LDA gives Ga substituting for Ge in rutile GeO2 (space group P42/mnm) (1 in 8) a calculated maximum gap around the Fermi energy of 2.086 eV and a calculated E_gap (HOMO-LUMO) of 0.000 eV. Experiment gives undoped GeO2 (rutile, P42/mnm) an optical gap of 5.35 eV (direct-allowed transition).
GGA-PBE predicts that the (110) surface of HfZrCN (space group P4/mmm) (6.9 Å film) has a WF of 2.9 eV.
r2SCAN+D3(BJ) gives Se-site As (As_Se) (site 1 of 2) in ordered MoS0.5SeTe0.5 (space group P3m1) (on 1 of 8 sublattice sites) a substitution energy E_sub of 1.4 eV.
LDA predicts that the (100) surface of SiGe (space group Ama2) (7.8 Å film, hydrogen-capped) has a VBM depth below vacuum of 4.7 eV.
GGA-PBE gives Cs2SnPbCl3Br3 (space group Pm) a formation energy per atom of -1.5 eV atom⁻¹.
MACE-MPA-0 (machine-learned potential) predicts that Si2GeO6 (space group C222) (remark: doubtful: the cell and its end members may not have kept one structure) has an E_mix (ref. SiO2 and GeO2, both P6222) of 4.013 meV atom⁻¹.
GGA-PBE gives NbSb5O6 (space group I4/mmm) (remark: doubtful: it includes the strain energy of another functional's geometry) a formation energy per atom of -0.8 eV atom⁻¹.
PET-OMat-S+D3(BJ) (machine-learned potential) predicts that ordered Cd0.5Hg0.5Te (space group R3m) has a formation energy per atom of -0.2 eV atom⁻¹.
PBE0@PBE gives the (110) face of zinc-blende ZnTe (film thickness 4.3 Å) an electron affinity of 2.3 eV. Experiment gives ZnTe (cubic, F-43m) an electron affinity of 3.53 eV (298 K).
GGA-PBEsol gives the (11-20) face of BAlP2 (space group R3m) (film thickness 3.5 Å) a VBM depth below vacuum of 5.7 eV.
GGA-PBEsol predicts that a neutral vacant B site (Va_B) (site 2 of 2) in AlBN2 (space group P3m1) (biaxially strained by -2% in the (0001) plane (ordered-cell indices), supercell of 32 atoms) has a calculated maximum gap around the Fermi energy of 2.522 eV and a calculated E_gap (HOMO-LUMO) of 0.000 eV.
PET-OMAD-S (machine-learned potential) gives the (11-20) face of AgAu (space group R-3m) (film thickness 7.3 Å) a surface formation energy of 1.3 J/m².
GGA-PBE predicts that the (100) face of Rh2O3(II)-type In2O3 (film thickness 12.0 Å) has a VBM depth below vacuum of 5.9 eV. Experiment gives In2O3 (Ia-3) an ionisation energy of 8.15 eV.
LAK gives Ti substituting for Sc in Sc4Ir7Si6 (space group Im-3m) (1 in 8) (remark: doubtful: it includes the strain energy of another functional's geometry) a substitution energy E_sub of 0.8 eV.
GGA-PBE predicts that Ru-site Zn (Zn_Ru) in Al2CoRu (space group Fm-3m) (on 1 of 8 sublattice sites) has an a-axis length of 5.878 angstrom, a mean dopant-site bond length (CN = 8) of 2.612 angstrom and a change in average atomic volume of 0.441 %.
BLYP predicts that Sr-site La (La_Sr) in Pd5Sr (space group P6/mmm) (dopant: La, 16.7%) has a DOS within ~0.4 eV of E_F of 0.809 states/eV per atom.
HSE06+D3(BJ)-ATM gives the (110) surface of Sc3InN4 (space group P4/mmm) (9.1 Å film) a calculated band gap E_g of 2.0 eV.
GGA-PBEsol gives the (11-20) face of Al2Ga3NP4 (space group R3m) (film thickness 7.5 Å) a VBM depth below vacuum of 5.6 eV.
PBE+D3(BJ) predicts that Se-site P (P_Se) (site 3 of 5) in ordered HfSe1.25Te0.75 (space group Cm) (dopant: P, 10%) has an a-axis length of 25.59 angstrom, a unit cell dimension b of 3.760 angstrom, a cell parameter along the c axis of 6.512 angstrom, a mean dopant-site bond length (CN = 3) of 2.545 angstrom and a change in average atomic volume of -2.070 %.
MACE-MPA-0 (machine-learned potential) gives Hf3TiO8 (space group P-43m) an atomic volume of 11 Å3/atom.
MACE-MPA-0 (machine-learned potential) gives ScBS2O (space group Cc) a Debye characteristic temperature from elastic data of 510.6 K.
GGA-PBEsol gives Fe-site Cr (Cr_Fe) in NiFeMn (space group P3m1) (dopant: Cr, 11.1%) a DOS within ~0.4 eV of E_F of 1.369 states/eV per atom.
BLYP predicts that Si-site As (As_Si) (next to 4 Si) in SnSi2 (space group I-4m2) (dopant: As, 5%) (remark: doubtful) has a cell spin magnetic moment of 0.001 μ_B and a max. atomic spin moment m_s of 0.000 μ_B.
GGA-PBEsol predicts that the (010) face of B4N3P (space group Cm) (film thickness 5.2 Å) has an average nearest-neighbor distance ⟨d_NN⟩ of 1.512 angstrom, a slab thickness d between the centres of the outermost atoms of 4.529 angstrom and a closest atom–atom distance of 1.426 angstrom.
r2SCAN+D3(BJ) gives a neutral Ga-on-P antisite in zinc-blende GaP (space group F-43m) (32-atom cell) (remark: doubtful: the moment doesn't fit the electron count, so bands are partly filled on this k-mesh) a cell spin magnetic moment of 0.889 μ_B and a max. atomic spin moment m_s of 0.122 μ_B.
r²SCAN gives Ga4NAs3 (space group Cm) an a-axis length of 12.59 angstrom, a unit cell dimension b of 3.819 angstrom, a cell parameter along the c axis of 6.608 angstrom and a conventional unit cell angle β of 100.5 °.
SevenNet-0 (machine-learned potential) gives Cd-site Ga (Ga_Cd) in SnCdO3 (space group Pnma) (on 1 of 8 sublattice sites) a substitution energy E_sub of -0.4 eV.
GGA-PBEsol gives CdBaPF (space group P4/nmm) an a-axis length of 4.299 angstrom, a cell parameter along the c axis of 9.411 angstrom, a density ρ of 5.724 g/cm³, an average nearest-neighbor distance ⟨d_NN⟩ of 2.655 angstrom and a closest atom–atom distance of 2.628 angstrom. Experiment gives CdBaPF (P4/nmm) a = 4.33 Å (powder).
r2SCAN+D3(BJ) gives AlInN2 (space group P4/mmm) a calculated band gap E_g of 2.0 eV. In the lab, Al0.5In0.5N (alloy, wurtzite, P63mc) shows an optical gap of 2.56 eV (film, sputtered on sapphire, degenerate n-type 10^20-10^21 cm-3, Burstein-Moss shifted).
WC predicts that a neutral vacant Ga site (Va_Ga) (site 3 of 3) in ordered In0.5Ga0.5N (space group P3m1) (36-site supercell) has a cell spin magnetic moment of 2.998 μ_B and a max. atomic spin moment m_s of 0.684 μ_B.
GFN1-xTB (tight binding) predicts that GaAl2PAs2 (space group Imm2) has an atomic volume of 22 Å3/atom.
MACE-MPA-0 (machine-learned potential) gives ordered Hf0.5Zr0.5O2 (space group Cmmm) an atomic volume of 13 Å3/atom.